Simulation summary

Al2GeO5 (No. 62) was studied in GGA-PBEsol (remark: doubtful), where its hole effective mass (harmonic mean over directions) equals 3.439 m₀.
ordered Mg0.625Zn0.375O (No. 160) was studied in PBE+D3(BJ), where its computed minimum direct band gap equals 1.875 eV.
YScGaN3 (No. 8) was studied in GGA-PBEsol, where its average volume per atom equals 11.8 Å³ per atom.
InGaAl2N4 (No. 111) (under biaxial strain of +4.5% in the (100) plane, other dimensions fixed) was studied in DFT-LDA, where its hole effective mass (harmonic mean over directions) equals 0.410 m₀, its energy relative to the unstrained structure equals 54.48 meV/atom and its mean in-plane normal stress in the tension-positive convention equals 15.50 GPa.
Experimentally, unstrained VNi2 (Immm) has a volume of 11.57 Å³/atom (diffraction). Within MEAM (force field), Pt2Mo-type VNi2 (No. 71) (under biaxial strain of +0.75% in the (010) plane) (remark: doubtful: it relaxed to a cell whose proportions differ from the given one's by over 8%) is found to have an average volume per atom of 12.3 Å³ per atom.
TlGaP2 (No. 160) was studied in GGA-PBEsol, where its average volume per atom equals 23.4 Å³ per atom.
V3B4 (No. 71) (under biaxial strain of +1.6% in the (001) plane) was studied in MACE-MPA-0 (machine-learned potential), where its energy relative to the unstrained structure equals 9.840 meV/atom and its mean in-plane normal stress in the tension-positive convention equals 11.00 GPa.
Experiment gives C (Fd-3m) a volume of 5.67 Å³/atom (313 K, diffraction). carbon (C) (No. 227) was studied in PBE+D3(BJ), where its average volume per atom equals 5.6 Å³ per atom.
Experimentally, SnSSe (alloy, P-3m1) has a band gap of 1.59 eV (nanostructure, diffuse reflectance). Within vdW-DF-C09, SnSSe (Cm) (+1.2% biaxial strain in the (100) plane) is found to have a computed energy band gap of 0.55 eV.
Within PET-OMat-S (machine-learned potential), RhNiAl2 (No. 123) (under biaxial strain of -3.6% in the (001) plane, other dimensions fixed) (remark: without LO-TO splitting) is found to have a maximum zone-center phonon frequency (no LO-TO splitting) of 422 1/cm.
Al2Sn (No. 139) (constrained to the Al2Pb lattice) was studied in DFT-LDA, where its average vF equals 11.58 10⁵ m/s.
Within GGA-PBEsol, Ga6P4SbAs (No. 8) (constrained to the In6P4SbAs lattice) is found to have a frequency of the lowest Γ-point optical mode (negative values denote imaginary frequencies) of 70.72 1/cm.